Relaxed structures from a DFT study of Sc on Sb's site in Sb2S3 (Pnma)

They can include metastable forms and reference structures, such as a clean host or a free molecule. Learned potentials proposed many of the starting structures, and made any amorphous part.

A periodic cell (S36Sb23Sc), relaxed in r2SCAN+rVV10:
60
Lattice="0 0 -11.2231 0 -11.4668 0 -11.522 0 0" pbc="T T T"
Sb -9.619 -6.94 -10.535
Sb -1.894 -6.944 -10.522
Sb -5.754 -6.931 -10.437
S -9.675 -1.387 -10.182
S -5.787 -1.446 -10.164
S -1.909 -1.411 -10.178
S -9.693 -9.238 -9.582
S -1.821 -9.242 -9.579
S -5.765 -9.189 -9.456
Sb -7.72 -2.508 -8.901
Sb -3.851 -2.523 -8.892
Sb -0.02 -2.545 -8.916
S -11.52 -6.265 -8.747
S -7.708 -6.274 -8.731
S -3.81 -6.29 -8.721
S -7.704 -0.503 -7.383
S -3.846 -0.511 -7.383
S -0.013 -0.534 -7.369
Sb -7.677 -8.275 -7.193
Sb -3.83 -8.29 -7.176
Sb -11.506 -8.248 -7.169
S -5.768 -3.417 -6.658
S -9.6 -3.433 -6.605
S -1.926 -3.435 -6.609
S -9.589 -7.166 -5.908
S -5.747 -7.207 -5.938
S -1.901 -7.175 -5.91
Sb -9.617 -1.163 -5.622
Sb -5.777 -1.164 -5.634
Sb -1.933 -1.166 -5.623
Sb -11.515 -4.547 -4.855
Sb -7.681 -4.543 -4.853
Sb -3.826 -4.545 -4.851
S -0.013 -10.046 -4.552
S -7.702 -10.052 -4.548
S -3.841 -10.06 -4.544
S -7.671 -2.279 -3.878
S -3.861 -2.278 -3.882
S -0.004 -2.278 -3.872
Sb -5.775 -8.98 -3.279
Sb -9.623 -8.975 -3.246
Sb -1.922 -8.978 -3.248
S -9.588 -5.179 -3.111
S -5.755 -5.211 -3.106
S -1.922 -5.18 -3.111
S -5.762 -10.987 -1.762
S -9.679 -10.957 -1.686
S -1.849 -10.957 -1.676
Sb -9.578 -3.16 -1.583
Sb -5.746 -3.204 -1.576
Sb -1.913 -3.16 -1.578
S -11.519 -7.878 -1.122
S -7.675 -8.056 -1.01
S -3.85 -8.06 -1.009
S -7.675 -4.288 -0.31
S -3.808 -4.289 -0.313
S -11.502 -4.241 -0.319
Sc -11.518 -10.065 -0.056
Sb -7.716 -10.323 -0.02
Sb -3.81 -10.326 -0.021

A periodic cell (S36Sb23Sc, charge +2), relaxed in r2SCAN+rVV10 with forces of up to 0.12 eV/Å left:
60
Lattice="0 0 -11.2231 0 -11.4668 0 -11.522 0 0" pbc="T T T"
Sb -3.789 -10.211 -11.047
Sc -11.408 -10.759 -10.723
Sb -5.774 -6.945 -10.546
Sb -1.928 -6.974 -10.423
Sb -9.637 -7.013 -10.296
S -9.738 -1.374 -10.268
S -1.73 -1.31 -10.309
S -5.771 -1.443 -10.19
S -9.675 -9.323 -9.415
S -1.877 -9.262 -9.387
S -5.722 -9.171 -9.419
Sb -0.007 -2.552 -8.948
Sb -7.64 -2.476 -8.844
Sb -3.858 -2.442 -8.847
S -7.817 -6.336 -8.737
S -3.771 -6.27 -8.728
S -11.51 -6.291 -8.612
S -11.519 -0.525 -7.442
S -7.731 -0.427 -7.426
S -3.798 -0.403 -7.443
Sb -3.965 -8.345 -7.316
Sb -11.427 -8.345 -7.156
Sb -7.705 -8.34 -7.054
S -5.736 -3.288 -6.912
S -9.587 -3.393 -6.658
S -1.923 -3.397 -6.683
S -1.922 -7.218 -5.959
S -5.787 -7.15 -6.007
S -9.587 -7.212 -5.839
Sb -5.769 -1.098 -5.696
Sb -1.92 -1.143 -5.657
Sb -9.597 -1.132 -5.65
Sb -11.489 -4.486 -4.974
Sb -7.69 -4.538 -4.852
Sb -3.815 -4.522 -4.855
S -3.871 -10.064 -4.566
S -7.747 -10 -4.478
S -0.084 -10.038 -4.536
S -7.627 -2.234 -3.975
S -3.888 -2.227 -3.979
S -11.519 -2.253 -3.935
Sb -2.006 -8.61 -3.789
Sb -5.798 -8.961 -3.233
S -9.562 -5.174 -3.199
S -1.939 -5.157 -3.2
Sb -9.723 -9.016 -3.102
S -5.744 -5.181 -3.135
S -5.72 -10.974 -1.749
S -9.627 -11.06 -1.635
Sb -9.585 -3.179 -1.605
Sb -5.742 -3.192 -1.559
Sb -1.897 -3.177 -1.585
S -1.502 -10.375 -1.422
S -0.377 -8.678 -1.059
S -7.662 -8.093 -0.962
S -3.86 -7.975 -0.887
S -11.504 -4.348 -0.422
S -7.681 -4.291 -0.338
S -3.785 -4.286 -0.324
Sb -7.662 -10.418 -0.098

A periodic cell (S36Sb23Sc, charge -2), relaxed in r2SCAN+rVV10:
60
Lattice="0 0 -11.2231 0 -11.4668 0 -11.522 0 0" pbc="T T T"
S -10.366 -0.927 -10.807
Sb -1.854 -7.001 -10.651
Sb -9.619 -6.909 -10.61
Sb -5.72 -6.955 -10.504
S -2.248 -1.393 -10.276
S -5.976 -1.507 -10.086
S -1.812 -9.301 -9.664
S -9.677 -9.203 -9.661
S -5.768 -9.187 -9.479
Sb -3.99 -2.571 -9.012
Sb -10.989 -2.465 -9.027
S -11.508 -6.275 -8.83
S -7.711 -6.282 -8.804
S -3.772 -6.32 -8.799
Sb -7.925 -2.79 -8.632
Sb -7.65 -8.28 -7.273
S -11.36 -0.569 -7.316
S -7.751 -0.647 -7.33
S -3.848 -0.592 -7.338
Sb -3.81 -8.286 -7.246
Sb -11.494 -8.238 -7.223
S -1.886 -3.533 -6.504
S -9.517 -3.503 -6.36
S -5.732 -3.526 -6.431
S -5.72 -7.179 -6.023
S -9.576 -7.123 -6.014
S -1.878 -7.142 -5.973
Sb -1.882 -1.253 -5.641
Sb -5.694 -1.236 -5.573
Sb -9.569 -1.168 -5.51
S -7.684 -9.96 -4.654
Sb -7.646 -4.586 -4.703
Sb -3.81 -4.562 -4.69
Sb -0.096 -4.593 -4.696
S -3.809 -10.016 -4.593
S -11.508 -9.943 -4.592
S -0.007 -2.294 -3.772
S -3.81 -2.244 -3.791
S -7.612 -2.333 -3.682
Sb -9.577 -8.803 -3.372
Sb -5.741 -8.969 -3.321
Sb -1.904 -8.911 -3.257
S -9.6 -5.23 -2.996
S -5.694 -5.205 -2.921
S -1.919 -5.149 -2.948
S -5.775 -11.004 -1.856
S -9.62 -10.812 -1.894
S -1.86 -10.947 -1.748
Sb -9.62 -3.135 -1.618
Sb -5.776 -3.135 -1.434
Sb -1.921 -3.008 -1.294
S -11.498 -7.917 -1.175
S -3.845 -8.071 -1.071
S -7.639 -8.033 -1.074
S -3.803 -4.3 -0.2
S -11.459 -4.234 -0.219
S -7.725 -4.21 -0.237
Sb -3.791 -10.401 -0.071
Sb -7.783 -10.332 -0.139
Sc -11.49 -10.205 -0.081

A periodic cell (S36Sb23Sc, charge -1, atomic moments summing to 0.5 μB), relaxed in r2SCAN+rVV10:
60
Lattice="0 0 -11.2231 0 -11.4668 0 -11.522 0 0" pbc="T T T"
Sb -1.793 -6.995 -10.596
Sb -9.585 -6.917 -10.582
S -10.281 -1.001 -10.592
Sb -5.686 -6.913 -10.44
S -5.803 -1.457 -10.11
S -2.101 -1.434 -10.129
S -1.777 -9.284 -9.602
S -9.633 -9.198 -9.597
S -5.726 -9.178 -9.474
Sb -0.039 -2.403 -9.075
Sb -7.684 -2.591 -8.882
Sb -3.934 -2.602 -8.879
S -11.482 -6.263 -8.789
S -7.654 -6.257 -8.758
S -3.755 -6.306 -8.747
S -7.709 -0.577 -7.344
S -3.88 -0.582 -7.319
S -0.019 -0.517 -7.333
Sb -7.63 -8.263 -7.237
Sb -3.784 -8.286 -7.2
Sb -11.474 -8.24 -7.202
S -1.926 -3.472 -6.556
S -9.61 -3.487 -6.518
S -5.781 -3.476 -6.515
S -5.695 -7.193 -5.96
S -9.551 -7.139 -5.969
S -1.861 -7.16 -5.937
Sb -9.622 -1.186 -5.615
Sb -5.783 -1.2 -5.562
Sb -1.942 -1.201 -5.611
Sb -7.743 -4.56 -4.798
Sb -3.883 -4.569 -4.799
Sb -0.036 -4.562 -4.822
S -11.481 -10 -4.562
S -7.659 -9.999 -4.598
S -3.785 -10.047 -4.553
S -7.696 -2.303 -3.791
S -3.852 -2.301 -3.801
S -0.027 -2.303 -3.808
Sb -5.722 -8.967 -3.308
Sb -9.562 -8.875 -3.308
Sb -1.865 -8.981 -3.221
S -9.627 -5.193 -3.048
S -5.766 -5.224 -3.03
S -1.939 -5.205 -3.042
S -5.735 -10.983 -1.799
S -9.596 -10.867 -1.803
S -1.817 -10.984 -1.686
Sb -1.947 -3.176 -1.561
Sb -9.643 -3.118 -1.591
Sb -5.772 -3.196 -1.539
S -11.459 -7.947 -1.095
S -3.807 -8.072 -1.035
S -7.625 -8.035 -1.039
S -3.84 -4.294 -0.256
S -11.517 -4.245 -0.269
S -7.722 -4.229 -0.279
Sb -7.716 -10.307 -0.071
Sb -3.791 -10.334 -0.043
Sc -11.447 -10.247 -0.009

A periodic cell (S36Sb23Sc), relaxed in r2SCAN+rVV10 with forces of up to 0.13 eV/Å left:
60
Lattice="0 0 -11.2231 0 -11.4668 0 -11.522 0 0" pbc="T T T"
Sb -5.759 -6.922 -10.488
Sb -9.658 -6.888 -10.271
Sb -1.854 -6.883 -10.275
S -9.616 -1.434 -10.206
S -5.785 -1.439 -10.191
S -1.956 -1.43 -10.209
S -5.763 -9.224 -9.568
S -9.716 -9.13 -9.216
S -1.812 -9.132 -9.224
Sb -0.021 -2.515 -8.956
Sb -7.705 -2.541 -8.928
Sb -3.851 -2.54 -8.931
S -7.623 -6.253 -8.651
S -3.902 -6.252 -8.659
S 0 -6.183 -8.584
S -7.694 -0.532 -7.394
S -3.852 -0.532 -7.396
S -0.013 -0.497 -7.401
Sc -11.517 -8.384 -7.301
Sb -7.651 -8.288 -7.142
Sb -3.863 -8.28 -7.144
S -9.612 -3.44 -6.652
S -1.915 -3.44 -6.65
S -5.765 -3.447 -6.644
S -1.932 -7.308 -5.959
S -9.575 -7.327 -5.948
S -5.75 -7.169 -5.807
Sb -9.608 -1.188 -5.641
Sb -5.776 -1.193 -5.649
Sb -1.944 -1.188 -5.644
Sb -11.516 -4.578 -4.905
Sb -7.673 -4.57 -4.895
Sb -3.833 -4.568 -4.886
S -0.013 -9.933 -4.79
S -7.669 -10.051 -4.495
S -3.889 -10.043 -4.5
S -7.688 -2.299 -3.903
S -3.845 -2.297 -3.898
S -0.006 -2.313 -3.904
Sb -9.629 -8.886 -3.394
Sb -1.929 -8.883 -3.404
Sb -5.785 -8.846 -3.297
S -9.598 -5.216 -3.144
S -5.756 -5.197 -3.129
S -1.913 -5.213 -3.142
S -9.665 -10.926 -1.837
S -1.868 -10.917 -1.83
S -5.766 -10.942 -1.74
Sb -9.585 -3.212 -1.605
Sb -5.747 -3.206 -1.578
Sb -1.911 -3.204 -1.605
S -7.751 -8.01 -0.979
S -3.778 -8.003 -0.977
S -0.001 -7.971 -0.92
S -11.506 -4.292 -0.339
S -7.665 -4.317 -0.329
S -3.82 -4.314 -0.328
Sb -7.655 -10.279 -0.068
Sb -3.87 -10.271 -0.057
Sb -0.004 -10.281 -0.114

A periodic cell (S36Sb23Sc, charge +2), relaxed in r2SCAN+rVV10 with forces of up to 0.12 eV/Å left:
60
Lattice="0 0 -11.2231 0 -11.4668 0 -11.522 0 0" pbc="T T T"
Sb -3.908 -10.306 -11.207
Sb -9.501 -7.067 -10.354
Sb -5.778 -6.868 -10.434
Sb -1.939 -6.988 -10.346
S -9.586 -1.405 -10.214
S -5.785 -1.428 -10.194
S -1.962 -1.381 -10.223
S -5.689 -9.194 -9.512
S -1.88 -9.257 -9.351
S -9.736 -9.229 -9.225
Sb -7.696 -2.515 -8.895
Sb -3.842 -2.472 -8.886
Sb -0.021 -2.354 -8.92
S -7.61 -6.331 -8.673
S -3.894 -6.263 -8.717
S -0.558 -6.437 -8.005
Sb -3.866 -8.393 -7.395
S -7.689 -0.511 -7.37
S -3.858 -0.46 -7.368
S -0.003 -0.307 -7.359
Sc -11.398 -8.882 -7.227
Sb -7.609 -8.432 -7.14
S -9.626 -3.374 -6.637
S -5.752 -3.408 -6.632
S -1.901 -3.325 -6.639
S -1.611 -7.199 -6.388
S -9.561 -7.452 -6.011
S -5.71 -7.217 -5.937
Sb -9.577 -1.154 -5.56
Sb -5.784 -1.14 -5.641
Sb -1.965 -1.124 -5.553
Sb -11.512 -4.523 -4.874
Sb -7.684 -4.544 -4.902
Sb -3.838 -4.512 -4.882
S -0.031 -9.911 -4.692
S -7.621 -10.043 -4.595
S -3.808 -9.865 -4.514
S -7.697 -2.278 -3.905
S -3.828 -2.255 -3.883
S -0.009 -2.269 -3.867
Sb -9.603 -8.807 -3.56
Sb -5.758 -8.718 -3.532
S -5.749 -5.161 -3.162
Sb -1.904 -8.83 -3.074
S -9.606 -5.209 -3.148
S -1.907 -5.228 -3.139
S -9.58 -10.928 -1.905
S -1.877 -10.966 -1.839
S -5.822 -10.775 -1.774
Sb -1.896 -3.259 -1.548
Sb -9.606 -3.242 -1.541
Sb -5.746 -3.208 -1.528
S -11.508 -8.067 -1.017
S -3.711 -8.021 -0.973
S -7.855 -7.947 -0.821
S -7.66 -4.339 -0.299
S -3.829 -4.333 -0.293
Sb -11.501 -10.374 -0.165
Sb -7.734 -10.402 -0.181
S -11.506 -4.327 -0.244

A periodic cell (S36Sb23Sc, charge -2), relaxed in r2SCAN+rVV10:
60
Lattice="0 0 -11.2231 0 -11.4668 0 -11.522 0 0" pbc="T T T"
Sb -5.75 -6.981 -10.455
Sb -9.732 -6.937 -10.27
Sb -1.916 -6.933 -10.174
S -9.626 -1.581 -10.181
S -1.952 -1.531 -10.194
S -5.768 -1.551 -10.145
S -5.706 -9.247 -9.447
S -9.768 -9.094 -9.017
S -1.856 -9.132 -9.001
Sb -0.038 -2.665 -8.923
Sb -7.699 -2.646 -8.889
Sb -3.832 -2.643 -8.898
S -3.94 -6.252 -8.557
S -7.611 -6.248 -8.628
S -0.038 -6.139 -8.52
S -0.006 -0.599 -7.485
S -7.703 -0.59 -7.437
S -3.834 -0.573 -7.429
Sb -7.722 -8.336 -7.327
Sc -0.098 -8.35 -7.239
Sb -3.818 -8.361 -7.101
S -9.614 -3.462 -6.646
S -5.754 -3.441 -6.636
S -1.911 -3.433 -6.605
S -9.542 -7.222 -5.961
S -1.994 -7.181 -5.878
S -5.845 -7.133 -5.829
Sb -9.625 -1.178 -5.691
Sb -1.937 -1.018 -5.663
Sb -5.759 -1.191 -5.631
S -0.115 -9.985 -5.176
Sb -3.772 -4.53 -4.914
Sb -0.017 -4.521 -4.903
Sb -7.654 -4.58 -4.829
S -3.738 -10.136 -4.661
S -7.7 -10.154 -4.632
S -11.505 -2.284 -3.874
S -7.678 -2.277 -3.9
S -3.853 -2.257 -3.907
Sb -1.852 -8.96 -3.733
Sb -9.174 -8.383 -3.707
Sb -6.265 -8.357 -3.636
S -9.587 -5.184 -3.125
S -5.739 -5.171 -3.109
S -1.92 -5.179 -3.143
S -1.803 -10.963 -1.891
S -9.625 -10.93 -1.805
S -5.862 -10.918 -1.699
Sb -9.581 -3.174 -1.557
Sb -1.903 -3.178 -1.585
Sb -5.741 -3.192 -1.523
S -3.769 -8.013 -0.873
S -7.812 -8.049 -0.719
S -0.024 -7.991 -0.747
S -11.509 -4.326 -0.37
S -7.659 -4.343 -0.321
S -3.807 -4.343 -0.334
Sb -0.004 -10.406 -0.242
Sb -7.756 -10.431 -0.106
Sb -3.996 -10.312 -0.11

A periodic cell (S36Sb23Sc, charge -1, atomic moments summing to 0.5 μB), relaxed in r2SCAN+rVV10 with forces of up to 0.10 eV/Å left:
60
Lattice="0 0 -11.2231 0 -11.4668 0 -11.522 0 0" pbc="T T T"
Sb -5.748 -6.926 -10.447
Sb -9.659 -6.892 -10.222
Sb -1.835 -6.861 -10.23
S -9.645 -1.496 -10.213
S -5.809 -1.464 -10.204
S -1.962 -1.477 -10.217
S -5.696 -9.206 -9.469
S -1.827 -9.1 -9.153
S -9.716 -9.12 -9.131
Sb -7.717 -2.586 -8.957
Sb -0.043 -2.636 -8.99
Sb -3.869 -2.558 -8.944
S -7.621 -6.247 -8.565
S -3.893 -6.21 -8.595
S -0.006 -6.171 -8.529
S -0.018 -0.609 -7.469
S -7.701 -0.567 -7.423
S -3.866 -0.534 -7.433
Sc -0.06 -8.415 -7.265
Sb -7.686 -8.314 -7.157
Sb -3.863 -8.264 -7.167
S -9.618 -3.468 -6.671
S -5.771 -3.461 -6.659
S -1.938 -3.486 -6.674
S -9.608 -7.391 -5.888
S -1.967 -7.193 -5.924
S -5.777 -7.203 -5.768
Sb -9.592 -1.214 -5.672
Sb -5.757 -1.212 -5.666
Sb -1.885 -1.156 -5.709
S -0.366 -10.05 -5.176
Sb -7.689 -4.607 -4.885
Sb -3.84 -4.557 -4.914
Sb -0.034 -4.572 -4.936
S -7.664 -10.093 -4.467
S -3.928 -10.041 -4.5
S -7.707 -2.317 -3.927
S -3.879 -2.305 -3.886
S -0.016 -2.302 -3.935
Sb -1.885 -8.847 -3.653
Sb -9.502 -8.76 -3.406
Sb -5.816 -8.814 -3.373
S -9.617 -5.226 -3.154
S -1.928 -5.193 -3.161
S -5.784 -5.21 -3.13
S -1.825 -10.872 -1.865
S -9.601 -10.86 -1.781
S -5.767 -10.895 -1.693
Sb -9.594 -3.223 -1.61
Sb -5.76 -3.207 -1.609
Sb -1.925 -3.182 -1.629
S -3.787 -7.949 -0.915
S -7.721 -7.981 -0.822
S -11.498 -7.917 -0.819
S -3.833 -4.31 -0.362
S -0.004 -4.317 -0.373
S -7.684 -4.335 -0.339
Sb -11.518 -10.279 -0.17
Sb -3.836 -10.235 -0.083
Sb -7.652 -10.278 -0.007

A periodic cell (S36Sb23Sc, charge +1, atomic moments summing to 0.7 μB), relaxed in r2SCAN+rVV10:
60
Lattice="0 0 -11.2231 0 -11.4668 0 -11.522 0 0" pbc="T T T"
Sb -5.788 -6.952 -10.484
Sb -9.687 -6.915 -10.251
Sb -1.893 -6.933 -10.226
S -9.583 -1.416 -10.222
S -5.759 -1.431 -10.2
S -1.943 -1.413 -10.224
S -5.78 -9.237 -9.544
S -9.719 -9.165 -9.24
S -1.834 -9.185 -9.219
Sb -7.684 -2.523 -8.927
Sb -3.829 -2.529 -8.933
Sb 0.001 -2.442 -8.947
S -7.66 -6.274 -8.649
S -3.888 -6.276 -8.638
S -0.026 -6.279 -8.548
S -7.67 -0.512 -7.399
S -3.832 -0.52 -7.398
S -11.512 -0.419 -7.392
Sc -0.019 -8.554 -7.256
Sb -7.668 -8.323 -7.129
Sb -3.88 -8.332 -7.125
S -9.596 -3.402 -6.665
S -5.745 -3.436 -6.652
S -1.88 -3.403 -6.666
S -9.625 -7.354 -5.977
S -1.921 -7.363 -5.971
S -5.768 -7.161 -5.842
Sb -5.756 -1.179 -5.663
Sb -9.575 -1.167 -5.626
Sb -1.937 -1.173 -5.625
Sb -11.493 -4.558 -4.919
Sb -3.807 -4.551 -4.904
Sb -7.649 -4.549 -4.909
S -0.013 -9.941 -4.757
S -7.674 -10.039 -4.503
S -3.898 -10.039 -4.5
S -11.503 -2.301 -3.9
S -7.667 -2.288 -3.903
S -3.817 -2.286 -3.904
Sb -9.626 -8.871 -3.394
Sb -1.936 -8.874 -3.391
Sb -5.784 -8.851 -3.298
S -9.578 -5.213 -3.164
S -5.727 -5.18 -3.158
S -1.886 -5.213 -3.163
S -9.665 -10.906 -1.832
S -1.891 -10.916 -1.836
S -5.792 -10.919 -1.733
Sb -9.566 -3.229 -1.612
Sb -5.719 -3.211 -1.575
Sb -1.875 -3.224 -1.608
S -3.8 -8.002 -0.965
S -7.766 -7.998 -0.95
S -0.025 -7.972 -0.927
S -11.478 -4.305 -0.326
S -7.633 -4.32 -0.342
S -3.788 -4.319 -0.339
Sb -0.037 -10.291 -0.115
Sb -7.709 -10.29 -0.036
Sb -3.903 -10.288 -0.044

A periodic cell (S36Sb23Sc), relaxed in r2SCAN+rVV10:
60
Lattice="0 0 -11.2231 0 -11.4668 0 -11.522 0 0" pbc="T T T"
Sb -3.732 -10.348 -11.201
Sc -11.39 -10.225 -11.168
Sb -9.559 -6.96 -10.511
Sb -1.792 -7.007 -10.515
Sb -5.683 -6.941 -10.399
S -1.974 -1.436 -10.161
S -9.83 -1.281 -10.212
S -5.816 -1.459 -10.119
S -1.753 -9.296 -9.541
S -9.599 -9.237 -9.526
S -5.698 -9.196 -9.422
Sb -3.9 -2.555 -8.85
Sb -0.058 -2.516 -8.913
Sb -7.753 -2.449 -8.825
S -11.46 -6.277 -8.729
S -7.638 -6.261 -8.71
S -3.733 -6.313 -8.709
S -3.879 -0.515 -7.368
S -7.784 -0.44 -7.36
S -0.073 -0.531 -7.337
Sb -7.62 -8.262 -7.172
Sb -3.77 -8.293 -7.149
Sb -11.453 -8.25 -7.141
S -5.886 -3.372 -6.73
S -9.649 -3.422 -6.576
S -1.968 -3.438 -6.586
S -9.538 -7.16 -5.887
S -5.681 -7.211 -5.906
S -1.844 -7.179 -5.878
Sb -9.701 -1.154 -5.572
Sb -2.008 -1.165 -5.601
Sb -5.842 -1.149 -5.631
Sb -0.034 -4.537 -4.861
Sb -3.857 -4.559 -4.806
Sb -7.741 -4.54 -4.831
S -11.472 -10.056 -4.522
S -3.77 -10.074 -4.499
S -7.642 -10.038 -4.53
S -7.71 -2.272 -3.858
S -3.939 -2.273 -3.894
S -0.052 -2.28 -3.848
Sb -9.564 -8.973 -3.218
Sb -5.711 -8.991 -3.243
Sb -1.851 -9.011 -3.187
S -9.626 -5.174 -3.098
S -5.796 -5.204 -3.079
S -1.983 -5.176 -3.103
S -9.585 -10.962 -1.683
S -5.702 -11.006 -1.74
S -1.763 -10.991 -1.619
Sb -9.627 -3.147 -1.57
Sb -5.796 -3.202 -1.54
Sb -1.964 -3.158 -1.529
S -7.612 -8.065 -0.988
S -3.774 -8.09 -0.982
S -11.433 -7.991 -1.031
S -7.731 -4.264 -0.283
S -3.852 -4.303 -0.284
S -0.03 -4.267 -0.324
Sb -7.626 -10.33 -0.003

A periodic cell (S36Sb23Sc, charge -2), relaxed in r2SCAN+rVV10:
60
Lattice="0 0 -11.2231 0 -11.4668 0 -11.522 0 0" pbc="T T T"
Sc -0.01 -10.589 -11.077
Sb -9.689 -6.997 -10.623
Sb -1.812 -6.999 -10.607
Sb -5.74 -6.882 -10.409
S -5.764 -1.209 -10.383
S -9.864 -1.088 -10.356
S -1.706 -1.101 -10.31
S -9.658 -9.254 -9.571
S -1.854 -9.259 -9.568
S -5.761 -9.159 -9.489
Sb -0.003 -2.377 -9.116
Sb -7.264 -2.675 -9.046
Sb -4.294 -2.674 -8.993
S -11.509 -6.296 -8.787
S -7.695 -6.266 -8.757
S -3.81 -6.287 -8.742
S -7.552 -0.663 -7.313
S -3.998 -0.664 -7.314
S -11.512 -0.532 -7.285
Sb -11.501 -8.27 -7.198
Sb -7.669 -8.263 -7.232
Sb -3.823 -8.285 -7.21
S -9.565 -3.544 -6.505
S -1.942 -3.537 -6.53
S -5.763 -3.56 -6.238
S -5.736 -7.19 -5.954
S -1.886 -7.158 -5.965
S -9.592 -7.15 -5.96
Sb -1.948 -1.256 -5.641
Sb -9.582 -1.247 -5.642
Sb -5.777 -1.184 -5.516
Sb -0.005 -4.565 -4.801
Sb -7.712 -4.617 -4.721
Sb -3.825 -4.615 -4.722
S -7.721 -9.986 -4.567
S -3.822 -9.993 -4.573
S -0.014 -10.017 -4.574
S -0.005 -2.278 -3.847
S -7.744 -2.364 -3.692
S -3.771 -2.354 -3.708
Sb -9.643 -8.927 -3.255
Sb -5.775 -8.919 -3.313
Sb -1.903 -8.935 -3.262
S -5.746 -5.276 -2.972
S -9.663 -5.209 -2.951
S -1.853 -5.212 -2.952
S -9.665 -10.935 -1.76
S -5.759 -10.938 -1.838
S -1.867 -10.941 -1.755
Sb -5.747 -3.16 -1.636
Sb -9.627 -3.12 -1.544
Sb -1.894 -3.133 -1.52
S -7.683 -8.027 -1.078
S -3.833 -8.027 -1.067
S -11.521 -8.141 -0.961
S -7.652 -4.206 -0.268
S -3.841 -4.219 -0.255
S -11.513 -4.238 -0.18
Sb -7.741 -10.29 -0.085
Sb -3.794 -10.293 -0.087

A periodic cell (S36Sb23Sc), relaxed in r2SCAN+rVV10:
60
Lattice="0 0 -11.2231 0 -11.4668 0 -11.522 0 0" pbc="T T T"
Sc -11.376 -10.311 -11.181
Sb -1.765 -7.026 -10.58
Sb -9.552 -6.95 -10.577
Sb -5.659 -6.929 -10.434
S -10.032 -1.135 -10.362
S -2.032 -1.428 -10.189
S -5.793 -1.483 -10.091
S -1.743 -9.308 -9.584
S -9.592 -9.214 -9.569
S -5.701 -9.188 -9.459
Sb -0.064 -2.449 -8.995
Sb -3.882 -2.585 -8.875
S -11.461 -6.265 -8.784
S -3.729 -6.315 -8.751
S -7.631 -6.248 -8.76
Sb -7.651 -2.482 -8.703
S -3.87 -0.534 -7.375
S -7.826 -0.414 -7.37
S -0.083 -0.52 -7.338
Sb -3.77 -8.289 -7.194
Sb -11.455 -8.226 -7.19
Sb -7.616 -8.243 -7.222
S -5.969 -3.332 -6.833
S -1.967 -3.46 -6.571
S -9.66 -3.434 -6.551
S -5.677 -7.206 -5.945
S -1.851 -7.167 -5.917
S -9.539 -7.138 -5.936
Sb -9.713 -1.152 -5.562
Sb -2.003 -1.171 -5.624
Sb -5.83 -1.121 -5.646
Sb -0.046 -4.529 -4.896
Sb -7.789 -4.557 -4.792
Sb -3.846 -4.596 -4.771
S -11.466 -10.04 -4.56
S -7.64 -10.024 -4.579
S -3.768 -10.077 -4.535
S -7.707 -2.271 -3.858
S -3.993 -2.279 -3.947
S -0.069 -2.287 -3.843
Sb -5.705 -8.99 -3.288
Sb -9.558 -8.941 -3.266
Sb -1.842 -9.016 -3.208
S -9.638 -5.166 -3.093
S -5.803 -5.216 -3.051
S -2.012 -5.18 -3.105
S -5.706 -11.005 -1.779
S -9.569 -10.94 -1.758
S -1.769 -11.005 -1.657
Sb -9.647 -3.098 -1.584
Sb -5.817 -3.201 -1.539
Sb -1.991 -3.138 -1.531
S -11.426 -8.023 -1.061
S -7.61 -8.063 -1.031
S -3.776 -8.094 -1.026
S -0.061 -4.251 -0.361
S -3.86 -4.294 -0.274
S -7.763 -4.229 -0.29
Sb -7.646 -10.329 -0.051
Sb -3.74 -10.345 -0.016
